We ran Boltzmann equation in r²SCAN+rVV10 on rhombohedral Ba2AsCl [R-3m] and found that its wave-like tunneling fraction of the lattice thermal conductivity at 300 K from the Boltzmann transport equation with r2SCAN is 2.90 %, its max-to-min anisotropy ratio of the phonon thermal conductivity at 300 K from r²SCAN BTE calculations is 2.02, its smallest eigenvalue of the κ_L tensor at 300 K (r2SCAN-BTE) is 1.26 W m⁻¹ K⁻¹, its mean relative phonon linewidth at 300 K (BTE, r2SCAN) is 2.72 % and its direction-averaged lattice thermal conductivity κ_L at 300 K from dispersion-corrected r2SCAN is 2.1 W m⁻¹ K⁻¹.

When chalcopyrite SnBeP2 is calculated with Boltzmann equation in r²SCAN, the wave-like tunneling fraction of the lattice thermal conductivity at 300 K from the Boltzmann transport equation with r2SCAN is 0.39 %, the max-to-min anisotropy ratio of the phonon thermal conductivity at 300 K from r²SCAN BTE calculations is 1.12, the smallest eigenvalue of the κ_L tensor at 300 K (r2SCAN-BTE) is 33.05 W m⁻¹ K⁻¹, the mean relative phonon linewidth at 300 K (BTE, r2SCAN) is 0.28 % and the r2SCAN direction-averaged lattice thermal conductivity κ_L at 300 K is 35.7 W m⁻¹ K⁻¹.

When rhombohedral BiHoO3 [R3c] is calculated with Boltzmann equation in r²SCAN, the wave-like tunneling fraction of the lattice thermal conductivity at 300 K from the Boltzmann transport equation with r2SCAN is 10.93 %, the max-to-min anisotropy ratio of the phonon thermal conductivity at 300 K from r²SCAN BTE calculations is 1.06, the κ_lat along the lowest-conductivity axis (T = 300 K, r²SCAN) is 3.27 W m⁻¹ K⁻¹, the mean relative phonon linewidth at 300 K (BTE, r2SCAN) is 4.12 % and the mean κ_lat at T = 300 K obtained by solving the phonon Boltzmann equation with r2SCAN force constants is 3.40 W m⁻¹ K⁻¹.

When stannite-type CdCu2SiTe4 is calculated with Boltzmann equation in r²SCAN+rVV10, the wave-like tunneling fraction of the lattice thermal conductivity at 300 K from the Boltzmann transport equation with r2SCAN is 2.00 %, the max-to-min anisotropy ratio of the phonon thermal conductivity at 300 K from r²SCAN BTE calculations is 1.27, the smallest eigenvalue of the κ_L tensor at 300 K (r2SCAN-BTE) is 4.28 W m⁻¹ K⁻¹, the mean relative phonon linewidth at 300 K (BTE, r2SCAN) is 1.60 % and the direction-averaged lattice thermal conductivity κ_L at 300 K from dispersion-corrected r2SCAN is 5.04 W m⁻¹ K⁻¹.

When triclinic CaAsP2 [P-1] is calculated with Boltzmann equation in r²SCAN, the wave-like tunneling fraction of the lattice thermal conductivity at 300 K from the Boltzmann transport equation with r2SCAN is 2.34 % and the mean relative phonon linewidth at 300 K (BTE, r2SCAN) is 1.34 %.

We ran Boltzmann equation in r²SCAN on LiGaSe2 [I-42d] and found that its wave-like tunneling fraction of the lattice thermal conductivity at 300 K from the Boltzmann transport equation with r2SCAN is 1.24 %, its max-to-min anisotropy ratio of the phonon thermal conductivity at 300 K from r²SCAN BTE calculations is 1.46, its smallest eigenvalue of the κ_L tensor at 300 K (r2SCAN-BTE) is 9.23 W m⁻¹ K⁻¹, its mean relative phonon linewidth at 300 K (BTE, r2SCAN) is 0.93 % and its r2SCAN direction-averaged lattice thermal conductivity κ_L at 300 K is 10.64 W m⁻¹ K⁻¹.

We ran Boltzmann equation in r²SCAN+rVV10 on 1T-SnSe2 [P-3m1] and found that its wave-like tunneling fraction of the lattice thermal conductivity at 300 K from the Boltzmann transport equation with r2SCAN is 1.00 %, its max-to-min anisotropy ratio of the phonon thermal conductivity at 300 K from r²SCAN BTE calculations is 6.36, its smallest eigenvalue of the κ_L tensor at 300 K (r2SCAN-BTE) is 1.53 W m⁻¹ K⁻¹, its mean relative phonon linewidth at 300 K (BTE, r2SCAN) is 1.50 % and its mean κ_lat at T = 300 K obtained by solving the phonon Boltzmann equation with r2SCAN force constants is 7.00 W m⁻¹ K⁻¹. Experiment gives it a thermal conductivity of 0.9 W/(m K) (single crystal, along c, 300 K, laser flash).

We ran Boltzmann equation in r²SCAN on triclinic Zr3Y4O12 [P-1] and found that its wave-like tunneling fraction of the lattice thermal conductivity at 300 K from the Boltzmann transport equation with r2SCAN is 9.13 %, its max-to-min anisotropy ratio of the phonon thermal conductivity at 300 K from r²SCAN BTE calculations is 1.37, its smallest eigenvalue of the κ_L tensor at 300 K (r2SCAN-BTE) is 5.38 W m⁻¹ K⁻¹, its mean relative phonon linewidth at 300 K (BTE, r2SCAN) is 2.10 % and its r2SCAN direction-averaged lattice thermal conductivity κ_L at 300 K is 6.37 W m⁻¹ K⁻¹.